Crystal  Space group  Theory  Result  measured
orthorhombic Fe6Si5V  No. 71  r²SCAN  states at the Fermi level per eV per atom of its element (V 3d) 0.23; states at the Fermi level per eV per atom of its element (Fe 3d) 0.20; states at the Fermi level per eV per atom of its element (Si 3p) 0.027  -
monoclinic CsGaO6Se2  No. 12  r²SCAN  mean Bader charge (Cs) 0.91 e; mean Bader charge (Ga) 2.05 e; mean Bader charge (Se) 2.04 e; mean Bader charge (O) -1.17 e  -
monoclinic Rh4Sb3Sn  No. 6  r²SCAN  reflectance (450 nm) 46 %; reflectance (550 nm) 51 %; reflectance (633 nm) 53 %; reflectance (650 nm) 53 %  -
orthorhombic GaRh2Sr2  No. 71  r²SCAN  nearest neighbours (Rh–Ga) 2.50 Å; nearest neighbours (Sr–Rh) 3.14 Å  -
rhombohedral AuSc2Se  No. 166  r²SCAN  absorption of a small sphere in water (400 to 700 nm) 25 μm²/μm³; absorption of a small sphere in water (700 to 1350 nm) 8.5 μm²/μm³  -
orthorhombic As2Ba2Sc  No. 72  r2SCAN+rVV10  states at the Fermi level 0.41 per eV per atom  -
orthorhombic NaRb2Se4Ta  No. 70  r2SCAN+rVV10  field gradient Vzz (Rb) 4.25 ×10²¹ V/m²; field gradient's asymmetry (Rb) 0.81; quadrupole coupling size (Rb) 13.7 MHz; highest NQR line (Rb) 7.57 MHz; field gradient Vzz (Na) -1.20 ×10²¹ V/m²; field gradient's asymmetry (Na) 0.19  -
monoclinic AsLaO3  No. 14  r²SCAN  elastic constant (C11) 120 GPa; elastic constant (C12) 46.6 GPa; elastic constant (C13) 46.0 GPa; elastic constant (C22) 210 GPa; elastic constant (C23) 49.6 GPa; elastic constant (C33) 166 GPa  -
hexagonal lanthanum sesquioxide  -  r²SCAN  shear modulus 42.9 GPa; Young's modulus 115 GPa; Poisson ratio 0.34; density 6.58 g/cm³; hydrostatic bulk modulus 116 GPa; universal anisotropy index 2.6  density = 6.51 g/cm³ (theoretical full density), bulk modulus = 113 GPa (powder, high-pressure equation of state)
rhombohedral PtTe  No. 166  r2SCAN+rVV10  plasma frequency 6.19 eV; rms Fermi velocity 8.70 ×10⁵ m/s; resistivity times mean free path 11.5 ×10⁻¹⁶ Ω m²; lowest plasma frequency 5.00 eV; highest plasma frequency 6.71 eV; resistivity times mean free path along best axis 9.95 ×10⁻¹⁶ Ω m²  -
orthorhombic CaGa4Pt2Sc  No. 38  r²SCAN  permittivity at 633 nm (ε1) -0.43; permittivity at 633 nm (ε2) 19  -
tetragonal Au5Sc3  No. 123  r²SCAN  states at Fermi level with spin-orbit coupling 0.44 per eV per atom  -
monoclinic CsFeI3  No. 15  r2SCAN+U+rVV10  hole mass (along b) 1.2 m_e; hole mass (at 14° from a) 1.7 m_e; hole mass (at 14° from the normal to the ab plane) 3.8 m_e  -
tetragonal BaBiCaH  No. 129  r2SCAN+rVV10  field gradient Vzz (H) -0.126 ×10²¹ V/m²; field gradient's asymmetry (H) 0.00; quadrupole coupling size (H) 0.0087 MHz; highest NQR line (H) 0.0065 MHz  -
Y4In5  P63/mcm  r²SCAN  absorption of a small sphere in water (400 to 700 nm) 19 μm²/μm³; absorption of a small sphere in water (700 to 1350 nm) 4.7 μm²/μm³  -
LaNi2Al5  Immm  r²SCAN  mean Bader basin volume (La) 22.4 Å³; mean Bader basin volume (Ni) 28.6 Å³; mean Bader basin volume (Al) 11.3 Å³  -
YCo3Al2  P6/mmm  r²SCAN  unscreened plasma energy of free electrons 3.18 eV; least unscreened plasma energy over polarisations 2.05 eV; lowest plasmon 16.65 eV; plasmonic quality −ε1/ε2 at 633 nm 0.19; sunlight absorbed by an opaque piece 40 %; daylight through a 10 nm film 29 %  -
tetragonal GaMg5Sn  No. 123  r²SCAN  mean Bader charge (Mg) 1.39 e; mean Bader charge (Ga) -3.66 e; mean Bader charge (Sn) -3.26 e  -
orthorhombic AuBaS3Y  No. 63  r2SCAN shifted to the HSE06 gap  refractive index at long wavelengths 2.52; electronic permittivity 6.38; refractive index at 589 nm 2.70; birefringence at long wavelengths 0.075; birefringence at 589 nm 0.093; onset of direct absorption at 1 per μm 2.79 eV  -
hexagonal Ga6Pd4Sr  No. 187  r²SCAN  resistivity times mean free path along worst axis 22.6 ×10⁻¹⁶ Ω m²  -
hexagonal GeTe2Ti6  No. 189  r²SCAN  mean Bader charge (Ti) 0.95 e; mean Bader charge (Ge) -2.21 e; mean Bader charge (Te) -1.74 e  -
BaPtAl9  P63/mmc  r²SCAN  permittivity at 633 nm (ε1) -8.1; permittivity at 633 nm (ε2) 36  -
Rb2CaP2O6  R-3m  r²SCAN  electrons per atom (filled shells, Rb 4p) 6.0; band centre from the valence band top (filled shells, Rb 4p) -9.29 eV; electrons per atom (filled shells, P 3p) 1.5; band centre from the valence band top (filled shells, P 3p) -5.23 eV; electrons per atom (filled shells, O 2p) 5.1; band centre from the valence band top (filled shells, O 2p) -2.85 eV  -
Li2ZnFe(PO4)2  P21/m  r2SCAN+U  largest spin moment within a sphere 3.45 μB  -